Calculations on the (110) surface of NiFe [P4mm] (3.5 Å film) with EAM (force field) yield a surface formation energy of 1.72 J m⁻².

Calculations on the (010) surface of GaAlO3 [Cc] (11.2 Å film) with PBEsol yield a VBM depth below vacuum of 7.16 eV.

Calculations on a neutral Al-site vacancy (next to 2 Cu and 5 Pt) in Pt3CuAl4 [R3] (supercell of 32 atoms) with AM05 (remark: doubtful) yield a N(E) within ~0.4 eV of E_F of 0.172 states/eV per atom.

With PBEsol, we obtain for a neutral Cd-site vacancy (site 2 of 2) in MgCd2Hg3Te6 [P3m1] (36-site supercell, all Δμ = 0 relative to the elemental phases) an E_f of 2.27 eV.

Calculations on Fe3PtPd2 [P4/mmm] with PET-OMat-S (machine-learned potential) yield a c44 of 101.1 GPa, a Poisson's ratio (Hill) of 0.280, a longitudinal sound speed in the polycrystalline material of 4.763 km/s, a speed of sound (shear waves, polycrystal) of 2.634 km/s and an elastic Debye temperature θ_D of 363.8 K.

With PET-OMat-S (machine-learned potential), we obtain for a neutral Si vacancy (10-fold site) in IrCoSi4 [R-3m] (24-atom cell, from the pure elements) an E_f of 1.99 eV.

Calculations on the (110) surface of ZnO (zinc(II) oxide) [F-43m] (9.7 Å thick film) with r2SCAN yield a calculated E_g^dir of 1.526 eV. Experiment gives bulk ZnO (zinc blende, F-43m) a band gap of 3.27 eV.

Calculations on the (0001) WRu3 surface [P63/mmc] (8.6 Å thick film) with rVV10 yield an E_vac − E_F of 5.03 eV.

With PBEsol, we obtain for the (010) surface of PbCrO4 [Cmmm] (10.1 Å film) a total magnetic moment per atom of 0.31 μ_B/atom.

Calculations on Sr4HfZrTi2O12 [I4/mmm] with MACE-MPA-0 (machine-learned potential) yield a heat of formation of -3.35 eV per atom.

With WC, we obtain for the (001) TaW2 surface [Fmmm] (13.5 Å thick film) a N(E) within ~0.2 eV of E_F of 0.591 states/eV per atom.

Calculations on the (001) 2H Cu3Al martensite surface (9.1 Å thick film) with PBE yield an E_vac − E_F of 4.51 eV.

With PBEsol, we obtain for the (11-20) ThHg2 surface [P63/mmc] (7.2 Å thick film) a calculated band gap of 0.00 eV.

Calculations on the (110) Cs2Au2Br3Cl3 surface [Fmm2] (12.0 Å thick film) with PBE (remark: doubtful: the k-mesh, or the interpolation on it, may be too coarse) yield an electron affinity χ of 5.39 eV.

With r2SCAN, we obtain for the (11-20) PtAgCu3 surface [R3m] (6.8 Å thick film) (remark: doubtful: it includes the strain energy of another functional's geometry) a surface formation energy of 1.56 J m⁻².

With LDA, we obtain for HfZrSe2Te2 [Pm] a N(E) within ~0.2 eV of E_F of 0.221 states/eV per atom.

Calculations on Pb3CdSeSTe2 [P1] with r2SCAN yield a directional harmonic mean hole mass ⟨1/m_h*⟩⁻¹ of 0.343 m₀ and an energy relative to the composition-weighted average of Pb3CdSe2Te2 and Pb3CdS2Te2 in their R-3m forms of 1.825 meV/atom.

With MS2, we obtain for the (110) α-tin(II) sulfide surface (5.7 Å thick film) a calculated band gap of 0.85 eV. In experiments on bulk SnS (alpha-SnS, orthorhombic Pnma), the band gap is 1.05 eV.

Calculations on the (001) Pt2Ni3 surface [C2/m] (8.3 Å thick film) with PBEsol yield a mean nearest-neighbour distance of 2.484 angstrom, a vertical distance between the film's topmost and bottommost nuclei of 7.122 angstrom and a shortest interatomic distance of 2.462 angstrom.

Calculations on As replacing Si (next to 4 Co) in CoNiSi4 [P4/nmm] (1-in-32 replacement) with LDA yield a ΔE_sub of 0.94 eV.

Calculations on a neutral monovacancy in Al (aluminium) (supercell of 27 atoms) with PBE (remark: doubtful: the k-mesh, or the interpolation on it, may be too coarse) yield a N(E) within ~0.4 eV of E_F of 0.364 states/eV per atom.

With PET-MAD-S 1.6 (machine-learned potential), we obtain for the (010) PtNiSi2 surface [Pmc21] (5.8 Å thick film) a surface formation energy of 2.20 J m⁻².

With MACE-MPA-0 (machine-learned potential), we obtain for the (100) VMnSi4 surface [C2/m] (3.8 Å thick film) a surface formation energy of 1.77 J m⁻².

Calculations on the (010) surface of PbTe (lead(II) telluride) [P63/mmc] (11.6 Å thick film) with HSE06 yield a VBM depth below vacuum of 4.98 eV. Measurements on PbTe (Fm-3m) find an ionisation energy of 4.9 eV (photoemission threshold).

With LDA, we obtain for the (001) Ruddlesden-Popper Ba2RuO4 surface (20.0 Å thick film) an E_vac − E_F of 2.32 eV.

With LDA, we obtain for HfZrGe2O8 [I-4] (remark: doubtful: it includes the strain energy of another functional's geometry) a heat of formation of -2.99 eV per atom.

With PBEsol, we obtain for NaTa2O6 [Fd-3m] a calculated density of 5.600 g/cm³, a mean nearest-neighbour distance of 2.110 angstrom, a cell length a of 10.45 angstrom and a mean separation ⟨d⟩ between sodium and its 6 closest neighbors of 3.236 angstrom.

Calculations on Hf7ZrC8 [P4/mmm] with PBE yield a heat of formation of -1.00 eV per atom.

Calculations on BaSrMoO4 [I4mm] with PBEsol yield a calculated band gap of 0.00 eV.

With HSE06, we obtain for the (010) surface of SnSiO4 [Cmmm] (12.9 Å film) an electron affinity χ of 5.31 eV.

With LAK, we obtain for Bi2S2BrCl [Pmn21] a directional harmonic mean hole mass ⟨1/m_h*⟩⁻¹ of 0.791 m₀.

Calculations on Ag replacing Ca in SrCaAsI [Pmm2] (doped with 12.5% silver, biaxially strained by +1% in the ordered crystal's own (001) plane) with PBEsol yield a cell length a of 4.880 angstrom, a b-axis lattice constant of 4.957 angstrom, a c lattice constant of 7.116 angstrom, a ⟨d⟩ from the doped site to its 2 NNs of 2.447 angstrom and a per-atom volume change ΔV/V_0 of -0.779 %.